First-principles data

Crystal	Symmetry	System	Theory	Remark	Result	lab value
CuPt₇	Fm3̄m	-	DFT-PBEsol	-	atomic volume 14.6 Å3/atom	volume 14.77 Å³/atom (diffraction)
Al₂NiY	P4/mmm	-	BEEF-vdW	-	atomic volume 18.0 Å3/atom	-
CuAuIn2	P4/mmm	at 10 GPa	DFT-r2SCAN	-	atomic volume 17.2 Å3/atom	-
ordered Cd₀.₂Zn₀.₈O	R3m	-	PET-OMAD-S (machine-learned potential)	-	single-crystal elastic constant C44 26.37 GPa; ν_VRH 0.386; polycrystalline longitudinal sound velocity 5.396 km s⁻¹; transverse elastic wave velocity in the polycrystal 2.323 km s⁻¹; θD from elastic constants 336.2 K	-
CO₂	P4₂/mnm	under 2 GPa pressure	TPSS	-	computed Eg^dir 7.707 eV	-
ordered Mg₀.₅Zn₀.₅O	P4̄m2	under biaxial strain of -2% in the (001) plane	DFT-PBEsol	without LO-TO splitting	highest phonon wavenumber at q = 0 (without LO–TO splitting) 630 cm^-1	-
ZnPd₃Mg₂	P4/mmm	-	MS-B86bl	-	atomic volume 15.2 Å3/atom	-
CuScOS	P4/nmm	-	DFT-HSE06	-	E_form -2.07 eV per atom	-